| compound | space group | functional | remark | top zone-centre optical mode [cm⁻¹] | measured |
|---|---|---|---|---|---|
| PtSe2 (platinum diselenide) | P-3m1, #164 | MS2 | without LO-TO splitting | 236 | - |
| pyrophanite (MnTiO3) | R-3 | rev-vdW-DF2 | without LO-TO splitting | 628 | highest zone-centre phonon 684 cm⁻¹ (ilmenite, ceramic, 300 K, Raman spectroscopy) |
| zinc-blende copper(I) chloride | - | r2SCANh | without LO-TO splitting | 158 | highest zone-centre phonon 173 cm⁻¹ (single crystal, 80 K, Raman) |
| T′-neodymium cuprate | - | r2SCAN+D3 | without LO-TO splitting | 519 | highest zone-centre phonon 510 cm⁻¹ (single crystal, 300 K, infrared reflectance) |
| α-sodium thiophosphate | - | HSE06+D3 | without LO-TO splitting | 587 | highest zone-centre phonon 570 cm⁻¹ (powder, 100 K, Raman) |
| ZnO (zinc oxide) | - | BLYP | without LO-TO splitting | 498 | highest zone-centre phonon 551.7 cm⁻¹ (single crystal, 10 K, inelastic neutron scattering) |
| Ti3GeC2 | P63/mmc | PBE | without LO-TO splitting | 658 | highest zone-centre phonon 664 cm⁻¹ (highest Raman-active mode, A1g, Raman spectroscopy) |
| alpha-titanium aluminum carbide 312 | - | HSEsol | without LO-TO splitting | 706 | highest zone-centre phonon 658 cm⁻¹ (Raman scattering) |
| cassiterite (tin dioxide) | - | vdW-DF2 | without LO-TO splitting | 673 | highest zone-centre phonon 776 cm⁻¹ (rutile, B2g Raman) |
| stannite copper cobalt tin sulfide | - | r2SCAN+D3 | without LO-TO splitting | 352 | - |
| hcp zinc | - | optB86b-vdW | without LO-TO splitting | 132 | highest zone-centre phonon 4.57 THz (hcp, 80 K, Γ3+ mode) |
| AlTi4N3 | P63/mmc | r2SCAN+rVV10 | without LO-TO splitting | 620 | highest zone-centre phonon 596 cm⁻¹ (highest Raman-active mode, E1g, Raman spectroscopy) |
| rock-salt sodium fluoride | - | PET-MAD, harmonic, on a structure that the potential relaxed and DFT didn't | without LO-TO splitting | 270 | highest zone-centre phonon 250.5 cm⁻¹ |
| rock-salt YbS | Fm-3m | vdW-DF3-opt2 | without LO-TO splitting | 233 | zone-centre TO phonon 203 cm⁻¹ (77 K, IR) |
| cubic silicon pyrophosphate | Pa-3, #205 | SCAN | without LO-TO splitting | 1366 | highest zone-centre phonon 1234 cm⁻¹ (cubic, polycrystal, Ag mode, Raman spectroscopy) |
| wulfenite (lead molybdate) | I41/a, #88 | MS2 | without LO-TO splitting | 875 | highest zone-centre phonon 866 cm⁻¹ (powder, Raman) |